Computed values

MoPd2Co3Si3 in Amm2
functional: DFT-PBEsol
mean atomic volume: 12.3 A^3/atom

monoclinic CsBi in P21/c, No. 14, +4.5% shear strain between [001] and [010]
functional: DFT (r2SCAN)
remark: doubtful: the cell may not be fully relaxed
hole effective mass (harmonic mean over directions): 0.615 m₀

rhombohedral Al5P2As3 in R3m, No. 160
functional: PET-OMat-S (machine-learned potential)
mean atomic volume: 22.4 A^3/atom

monoclinic HfVSe4 in Pc, No. 7, -0.75% biaxial strain in the (001) plane
functional: DFT-PBEsol
lattice constant a: 6.216 Å
b: 6.205 Å
cell length c: 6.655 Å
ρ: 7.085 g/cm3
mean nearest-neighbour distance: 2.440 Å
minimum first-shell distance around Se: 2.364 Å

trigonal In3Sb2As in P3m1, No. 156
functional: DFT-PBE
lattice constant a: 4.591 Å
cell length c: 11.24 Å
ρ: 5.366 g/cm3
mean nearest-neighbour distance: 2.773 Å
minimum first-shell distance around As: 2.680 Å
distance from arsenic to the furthest atom in its first coordination sphere: 2.765 Å

trigonal SnC in P3m1, No. 156
functional: DFT (LDA)
ρ: 6.974 g/cm3
mean nearest-neighbour distance: 2.161 Å
lattice constant a: 3.529 Å
cell length c: 28.85 Å
mean bond length between the Sn site and its 4 nearest neighbours: 2.162 Å

GeS, two-dimensional structure, +1% biaxial strain in its plane
functional: DFT-PBE
remark: doubtful: it relaxed to a cell whose proportions differ from the given one's by over 8%
strain-induced change in total energy: 1.092 meV per atom
avg. in-plane σ2D (tension > 0): 0.452 N/m

MgCdCl4, sheet, +1% uniaxial strain in its plane, at right angles to a shortest lattice vector
functional: DFT-PBEsol
lattice constant a: 3.691 Å
b: 6.508 Å
mean nearest-neighbour distance: 2.533 Å
vertical distance between the top and bottom atoms: 2.837 Å
minimum first-shell distance around Cl: 2.518 Å
distance from chlorine to the furthest atom in its first coordination sphere: 2.636 Å

tetragonal Sr2ZrSnO6 in P4/mmm, No. 123
functional: DFT-PBE
formation energy: -2.73 eV per atom

trigonal ZrWGe in P3m1, No. 156
functional: DFT-PBE
ρ: 10.16 g/cm3
mean nearest-neighbour distance: 2.651 Å
lattice constant a: 3.357 Å
cell length c: 5.822 Å
mean bond length between the Ge site and its 6 nearest neighbours: 2.687 Å

GdBi2O4I in P4/mmm, at 6 GPa
functional: DFT-PBEsol
highest spin moment of any atom: 6.773 Bohr magnetons

LaFeO3 in R-3c
functional: DFT-PBE
remark: doubtful: it includes the strain energy of another functional's geometry
formation energy: -2.54 eV per atom
measured: LaFeO3 (Pnma): formation enthalpy = -1374 kJ/mol (298 K)

hexagonal Ta2Nb3C5 in P-6m2, No. 187
functional: revTPSS
remark: doubtful: it includes the strain energy of another functional's geometry
formation energy: -0.29 eV per atom

alpha-Ga2O3 in R-3c, No. 167, +3% biaxial strain in the (0001) plane, other dimensions held
functional: DFT (LDA)
CBM effective mass: 0.19 m₀
measured: Ga2O3 (alpha (corundum, rhombohedral), R-3c): electron mass = 0.316 m_e (film, along c, infrared ellipsometry)

monoclinic Rb2AgAsO4 in P21/m, No. 11
functional: DFT-PBEsol
CBM effective mass: 0.39 m₀

tetrataenite (NiFe)
functional: DFT-PBEsol
electronic density of states near the Fermi level (within about 0.2 eV): 0.636 states/eV per atom
average vF: 4.566 10⁵ m/s
degree of spin polarisation around EF: -31.93 %
shear modulus (VRH average): 101.2 GPa
Young's modulus (Voigt–Reuss–Hill average): 260.6 GPa
elastic constant C11: 385.0 GPa

monoclinic Ta3Nb2C5 in C2/m, No. 12, -2.4% biaxial strain in the (001) plane
functional: SCAN
electronic density of states near the Fermi level (within about 0.2 eV): 0.307 states/eV per atom

KIn2CrF10 in Pmma
functional: PBE+U
formation energy: -2.94 eV per atom

B2 RuGa
functional: DFT-PBE
formation energy: -0.26 eV per atom
measured: formation enthalpy = -70.8 kJ/mol (give or take 0.024, by direct synthesis calorimetry)

trigonal Cu2InAlO4 in P-3m1, No. 164
functional: SevenNet-l3i5+D3(BJ) (machine-learned potential)
remark: without LO-TO splitting
top zone-centre optical mode: 763 cm-1

hcp Mg in P63/mmc, No. 194, -2.4% biaxial strain in the (11-20) plane
functional: MEAM (force field)
mean atomic volume: 22.6 A^3/atom
measured: unstrained Mg (P63/mmc): volume = 23.24 Å³/atom (diffraction)

tetragonal InBP2 in P-4m2, No. 115
functional: PBEsol+D3(BJ)
mean atomic volume: 17.1 A^3/atom

wurtzite ZnSe, +2% biaxial strain in the (0001) plane
functional: DFT (r2SCAN)
remark: doubtful: it includes the strain energy of another functional's geometry
strain-induced change in total energy: 2.252 meV per atom

rhombohedral Sb2Te3 in R-3m, No. 166, -0.5% biaxial strain in the (0001) plane
functional: PBE+D3(BJ)
lattice strain Δd/d0 of the (0001) planes: 0.527 %

cubic Te in Pm-3m, No. 221, +1% biaxial strain in the (001) plane
functional: DFT (LDA)
ρ: 6.751 g/cm3
mean nearest-neighbour distance: 3.121 Å
minimum first-shell distance around Te: 3.121 Å
distance from tellurium to the furthest atom in its first coordination sphere: 3.171 Å
lattice strain Δd/d0 of the (001) planes: -0.617 %
measured: unstrained Te (hcp): density = 6240 kg/m³

tetragonal BaSrHf2O6 in P4/mmm, No. 123
functional: revPBE
calculated band-gap energy: 3.83 eV

monoclinic Mo4S7Se in Pm, No. 6, -3% biaxial strain in the (001) plane
functional: HSE06@PBE
calculated band-gap energy: 1.32 eV

Hf3ZrCN3 in Pmm2
functional: PW91
calculated band-gap energy: 0.00 eV

WMo3S5Se3 in Cm, +2.4% biaxial strain in the (100) plane
functional: DFT-PBE
hole effective mass (harmonic mean over directions): 0.660 m₀

W3Ag in P2/m
functional: EAM (force field)
lowest Γ-point phonon frequency excluding acoustic modes (imaginary reported as negative): 83.77 cm-1

In3Al2P5 in Imm2
functional: MACE-MPA-0 (machine-learned potential)
remark: without LO-TO splitting
top zone-centre optical mode: 414 cm-1

cubic BaZrO3, at 4 GPa
functional: MACE-MPA-0 (machine-learned potential)
shear modulus (VRH average): 91.54 GPa
Young's modulus (Voigt–Reuss–Hill average): 232.5 GPa
elastic constant C11: 320.0 GPa
elastic constant C12: 92.68 GPa
elastic constant C44: 79.17 GPa
Voigt-Reuss-Hill Poisson ratio ν_VRH: 0.270
measured: BaZrO3 (Pm-3m) at ambient pressure: shear modulus = 97.2 GPa (polycrystal, 96% dense, 298 K), Young's modulus = 243 GPa, Poisson's ratio = 0.237 (polycrystal, 96% dense, 298 K)